Computed values

| compound | space group | experimental value | functional | result |
|---|---|---|---|---|
| La2Mo3O12 | P-421m | La2Mo3O12 (C2/c): volume = 15.21 Å³/atom (diffraction) | r²SCAN | volume 19 Å³ per atom |
| Ag31Cu(SO4)8Te8 | #146 | - | r²SCAN | shear modulus 16 GPa; Young's modulus 43 GPa |
| Lu2MgNiO6 | #14 | - | r²SCAN+U | energy of formation -2.8 eV per atom |
| Rb3Rh2I9 | #160 | - | vdW-DF-cx | density 5.10 g/cm³; energy above competing phases 32 meV/atom |
| Ta5Re2Pt2 | #139 | - | r²SCAN | shear modulus 119 GPa; Young's modulus 309 GPa |
| Ti2CuAg | #129 | - | r²SCAN | energy of formation -0.1 eV per atom |
| chalcopyrite silver indium sulfide | #122 | band gap = 1.87 eV (tetragonal chalcopyrite), density = 5 g/cm³ (chalcopyrite, X-ray) | PBE0 | calculated least direct gap 2.17 eV; density 4.81 g/cm³; energy above competing phases -63 meV/atom |
| AgCuAl2Se4 | #121 | - | r²SCAN | shear modulus 23 GPa; Young's modulus 63 GPa |